Computed values

[r²SCAN+D3(BJ)] TiSe2 in P63mc, -0.8% biaxial strain in the (0001) plane: lattice constant a = 3.508 Å, lattice constant c = 12.35 Å, density = 5.195 g/cm³, mean distance to the nearest neighbour = 2.540 Å, shortest distance from Ti to its first shell of neighbours = 2.538 Å, longest distance from Ti to its first shell of neighbours = 2.543 Å; vs lab value: unstrained TiSe2 (hexagonal, P-3m1): density = 5.26 g/cm³
[r2SCAN] Sc2AsSb in R-3m, P2/m-ordered, unlike-pair fraction 50%: lattice constant a = 4.019 Å, lattice constant c = 19.62 Å, density = 5.185 g/cm³, mean distance to the nearest neighbour = 2.804 Å
[r2SCAN] CdTiO3 in Pnma, +0.8% uniaxial strain along [001]: lattice constant a = 5.421 Å, lattice constant b = 7.628 Å, lattice constant c = 5.365 Å, density = 6.235 g/cm³, mean distance to the nearest neighbour = 2.030 Å, shortest distance from Ti to its first shell of neighbours = 1.969 Å; vs lab value: CdTiO3 (Pnma): a = 5.422, b = 7.62, c = 5.307 Å (295 K, neutron powder diffraction, on the paper's own axes); unstrained CdTiO3 (orthorhombic, Pnma): density = 6.5 g/cm³ (298 K)
[r2SCAN] In4Y2O9 in Cm, +2% (001) biaxial strain: lattice constant a = 14.16 Å, lattice constant b = 3.434 Å, lattice constant c = 8.303 Å, density = 6.579 g/cm³, mean distance to the nearest neighbour = 2.168 Å, shortest distance from Y to its first shell of neighbours = 2.196 Å
[r2SCAN] TiTa2Si2C5 in P3m1, P3m1-ordered, unlike-pair fraction 20%: lattice constant a = 3.241 Å, lattice constant c = 13.64 Å, density = 7.043 g/cm³, mean distance to the nearest neighbour = 1.977 Å
[HSE06] Ca2Cs2PAs in P4mm: lattice constant a = 5.143 Å, lattice constant c = 8.212 Å, density = 3.455 g/cm³, mean distance to the nearest neighbour = 3.194 Å
[HSE06+D3] C4H10N4O2 in P21/c: lattice constant a = 4.969 Å, lattice constant b = 4.987 Å, lattice constant c = 13.09 Å, density = 1.527 g/cm³, mean distance to the nearest neighbour = 1.085 Å, β of the conventional cell = 101.4 °; vs lab value: a = 4.883, b = 5.197 Å (single crystal, 295 K, single-crystal X-ray diffraction, on the paper's own axes)
[r2SCAN] Sn2Si4C3Ge3 in Pmm2, -1% biaxial strain in the (010) plane: lattice constant a = 3.615 Å, lattice constant b = 11.13 Å, lattice constant c = 5.066 Å, density = 4.916 g/cm³, mean distance to the nearest neighbour = 2.111 Å, shortest distance from Sn to its first shell of neighbours = 2.229 Å
[r2SCAN] Co4FeCr3 in Fmm2: lattice constant a = 4.876 Å, lattice constant b = 7.884 Å, lattice constant c = 8.591 Å, density = 9.001 g/cm³, mean distance to the nearest neighbour = 2.409 Å
[r2SCAN] Mn8VW3 in P3m1: lattice constant a = 4.666 Å, lattice constant c = 7.640 Å, density = 12.01 g/cm³, mean distance to the nearest neighbour = 2.423 Å, shortest distance from Mn to its first shell of neighbours = 2.241 Å, longest distance from Mn to its first shell of neighbours = 2.761 Å
[PBEsol] CrSb2 in Pnn2, ε_[100] = +2%, uniaxial: lattice constant a = 6.065 Å, lattice constant b = 6.757 Å, lattice constant c = 3.233 Å, density = 7.407 g/cm³, mean distance to the nearest neighbour = 2.665 Å, shortest distance from Cr to its first shell of neighbours = 2.665 Å; vs lab value: unstrained CrSb2 (loellingite, Pnnm): density = 7.24 g/cm³
[r2SCAN] NbMnO3 in R-3c, ↑↓↑↓ spin stacking of (0001) planes: lattice constant a = 5.388 Å, lattice constant c = 13.82 Å, density = 5.618 g/cm³, mean distance to the nearest neighbour = 2.041 Å
[r2SCAN] MnIn4CuSe8 in R3m: lattice constant a = 7.903 Å, lattice constant c = 19.20 Å, density = 5.804 g/cm³, mean distance to the nearest neighbour = 2.577 Å
[r2SCAN] Cu4ZnHgGe2S2Se6 in Cm, -1.5% biaxial strain in the (001) plane: lattice constant a = 10.85 Å, lattice constant b = 7.825 Å, lattice constant c = 8.020 Å, density = 5.870 g/cm³, mean distance to the nearest neighbour = 2.332 Å, shortest distance from Zn to its first shell of neighbours = 2.399 Å
[r2SCAN] Ni2PtRu7 in P3m1: lattice constant a = 2.691 Å, lattice constant c = 21.04 Å, density = 12.83 g/cm³, mean distance to the nearest neighbour = 2.578 Å
[HSE06+D3] N3Br in Cmc21, at 4 GPa: lattice constant a = 5.508 Å, lattice constant b = 11.49 Å, lattice constant c = 3.883 Å, density = 3.296 g/cm³, mean distance to the nearest neighbour = 1.347 Å, mean distance from the Br site to its first shell of neighbours = 1.898 Å
[HSE06] Al7GaP2As6 in Pm, +2% (100) biaxial strain: lattice constant a = 6.802 Å, lattice constant b = 4.056 Å, lattice constant c = 13.44 Å, density = 3.512 g/cm³, mean distance to the nearest neighbour = 2.433 Å, shortest distance from Ga to its first shell of neighbours = 2.433 Å
[r2SCAN] Cu2Rh3Lu3Mg in Amm2, +1.6% (001) biaxial strain: lattice constant a = 3.986 Å, lattice constant b = 12.02 Å, lattice constant c = 6.819 Å, density = 10.02 g/cm³, mean distance to the nearest neighbour = 2.666 Å, shortest distance from Rh to its first shell of neighbours = 2.579 Å
[PBEsol] FeB in Cmcm: lattice constant a = 2.837 Å, lattice constant b = 7.396 Å, lattice constant c = 2.954 Å, density = 7.143 g/cm³, mean distance to the nearest neighbour = 1.965 Å, shortest distance from B to its first shell of neighbours = 1.819 Å; vs lab value: a = 2.951, b = 7.564, c = 2.953 Å (powder, X-ray diffraction, on the paper's own axes); FeB (orthorhombic, Pnma): density = 6.73 g/cm³ (theoretical density)
[r2SCAN] IrTi in P4/mmm, ε_[110] = -1.6%, uniaxial: lattice constant a = 2.908 Å, lattice constant c = 3.503 Å, density = 13.46 g/cm³, mean distance to the nearest neighbour = 2.682 Å, shortest distance from Ti to its first shell of neighbours = 2.682 Å, longest distance from Ti to its first shell of neighbours = 2.908 Å; vs lab value: unstrained IrTi (tetragonally distorted CsCl type, P4/mmm): a = 2.915, c = 3.468 Å
[r2SCAN] WMo3 in P21/m: lattice constant a = 5.276 Å, lattice constant b = 2.635 Å, lattice constant c = 9.271 Å, density = 12.15 g/cm³, mean distance to the nearest neighbour = 2.633 Å, β of the conventional cell = 90.02 °
[PBEsol] LaSO in Cmce: lattice constant a = 13.15 Å, lattice constant b = 5.868 Å, lattice constant c = 5.863 Å, density = 5.491 g/cm³, mean distance to the nearest neighbour = 2.280 Å, shortest distance from O to its first shell of neighbours = 2.368 Å; vs lab value: a = 13.215, b = 5.943, c = 5.938 Å (diffraction, on the paper's own axes)
[r²SCAN+rVV10] GaTa2Cl6 in C2/m, -1.5% (001) biaxial strain: lattice constant a = 12.58 Å, lattice constant b = 3.271 Å, lattice constant c = 10.61 Å, density = 5.275 g/cm³, mean distance to the nearest neighbour = 2.551 Å, shortest distance from Cl to its first shell of neighbours = 2.485 Å
[r²SCAN+D3(BJ)] C4H5N2O3P in P21/c, at 4 GPa: lattice constant a = 7.356 Å, lattice constant b = 10.65 Å, lattice constant c = 6.547 Å, density = 2.073 g/cm³, mean distance to the nearest neighbour = 1.188 Å, shortest distance from N to its first shell of neighbours = 1.082 Å
[r2SCAN] Rh5HfY4 in P4/mmm, ε_[001] = +1%, uniaxial: lattice constant a = 3.328 Å, lattice constant c = 17.58 Å, density = 8.943 g/cm³, mean distance to the nearest neighbour = 2.890 Å, shortest distance from Hf to its first shell of neighbours = 2.795 Å, longest distance from Hf to its first shell of neighbours = 2.795 Å
[r2SCAN] Fe2MoB4 in Immm: lattice constant a = 3.003 Å, lattice constant b = 3.044 Å, lattice constant c = 12.66 Å, density = 7.196 g/cm³, mean distance to the nearest neighbour = 1.950 Å, shortest distance from Mo to its first shell of neighbours = 2.327 Å; vs lab value: a = 2.987, b = 3.097, c = 12.75 Å (single crystal, 293 K, single-crystal X-ray diffraction, on the paper's own axes)
[r2SCAN] IrCo3Ag4Te8 in R-3m, -3% (0001) biaxial strain: lattice constant a = 7.495 Å, lattice constant c = 24.21 Å, density = 7.703 g/cm³, mean distance to the nearest neighbour = 2.575 Å, shortest distance from Ag to its first shell of neighbours = 2.671 Å, longest distance from Ag to its first shell of neighbours = 2.691 Å
[r²SCAN+D3(BJ)] Sb8Se9 in R-3m: lattice constant a = 4.058 Å, lattice constant c = 98.64 Å, density = 5.967 g/cm³, mean distance to the nearest neighbour = 2.836 Å, shortest distance from Se to its first shell of neighbours = 2.792 Å, longest distance from Se to its first shell of neighbours = 2.995 Å
[PBEsol] Al3GaMn in Imma, spin-restricted: lattice constant a = 4.876 Å, lattice constant b = 9.642 Å, lattice constant c = 6.432 Å, density = 4.516 g/cm³, mean distance to the nearest neighbour = 2.433 Å
[PBEsol] NaBrF6 in R-3m (remark: doubtful): lattice constant a = 5.360 Å, lattice constant c = 14.97 Å, mean distance from the Na site to its 12 nearest neighbours = 3.016 Å
[r2SCAN] V2Hf2SiGe in Cmcm: lattice constant a = 5.206 Å, lattice constant b = 14.27 Å, lattice constant c = 5.206 Å, density = 9.609 g/cm³, mean distance to the nearest neighbour = 2.620 Å
[r2SCAN] NiZr3O in Cmcm, ε_[100] = +1%, uniaxial: lattice constant a = 3.369 Å, lattice constant b = 10.91 Å, lattice constant c = 8.768 Å, density = 7.181 g/cm³, mean distance to the nearest neighbour = 2.371 Å, shortest distance from Ni to its first shell of neighbours = 2.655 Å